DFT results

TiSiO4 (space group F-43m); AM05; compression modulus 116 GPa
orthorhombic ordered Sc$_{0.75}$Al$_{0.25}$N (space group Cmmm, no. 65); GGA-PBE; atomic volume 10.8 A^3/atom
Sb$_2$S$_3$, 2D slab; r²SCAN+D4; EA 4.65 eV
W2Mo2S7Se (space group Pm), -1.6% biaxial strain in the (001) plane; PET-OMAD-S+D3(BJ) (machine-learned potential); atomic volume 16.3 A^3/atom
WTiO4 (space group P2/c); GGA-PBEsol; atomic volume 10.5 A^3/atom
SnPtS$_2$Se$_2$, 2D slab, isotropic in-plane strain of +2.4%; RPBE (remark: doubtful); CBM effective mass 0.56 m₀
monoclinic Sc$_2$CoIrO$_6$ (space group C2/m, no. 12); SevenNet-l3i5 (machine-learned potential) (remark: doubtful: it relaxed to a cell whose proportions differ from the given one's by over 8%); atomic volume 11.5 A^3/atom
tetragonal NaLaTi$_2$O$_6$ (space group I$\bar{4}$2m, no. 121), -2.4% (100) biaxial strain; GGA-PBE; strain-induced change in total energy 15.95 meV/atom; half-trace of the in-plane stress tensor (compression negative) -9.123 GPa
hexagonal HfV$_4$C$_3$ (space group P6$_3$/mmc, no. 194), at 5 GPa; DFT-LDA; atomic volume 10.5 A^3/atom
monoclinic IrRuNi$_2$Si$_4$ (space group Pm, no. 6); GGA-PBEsol; ΔH$_f$ -0.63 eV atom⁻¹
orthorhombic TaMo (space group Cmmm, no. 65); r²SCAN; transverse wave speed c$_T$ in a polycrystalline solid 2.331 km s⁻¹; Debye temperature Θ$_D$ from the average sound velocity 305.6 K
In2PSb (space group R3m); HSE03; theoretical band-gap energy 0.00 eV
orthorhombic DyCrB$_4$ (space group Pbam, no. 55); GGA-PBE; unit-cell parameter a 5.931 Å; lattice parameter b 11.46 Å; length of lattice vector c 3.441 Å
monoclinic ordered Ta$_{0.5}$Nb$_{0.5}$BiO$_5$ (space group Pm, no. 6); r²SCAN; density 6.736 g/cm3; average nearest-neighbor distance ⟨d$_{NN}$⟩ 1.945 Å; unit-cell parameter a 3.947 Å; lattice parameter b 3.951 Å; length of lattice vector c 13.46 Å; conventional unit cell angle β 90.06 deg
tetragonal BaS$_2$ (space group I4/mmm, no. 139); PBEsol+D3(BJ); theoretical band-gap energy 1.10 eV; vs experiment: BaS2 (C2/c): optical gap = 2.7 eV (give or take 0.1, taken as an indirect gap, at room temperature, from a Tauc plot of transmittance, on a polycrystalline film)
rhombohedral MgZn$_5$O$_6$ (space group R3, no. 146); GGA-PBE; atomic volume 12.3 A^3/atom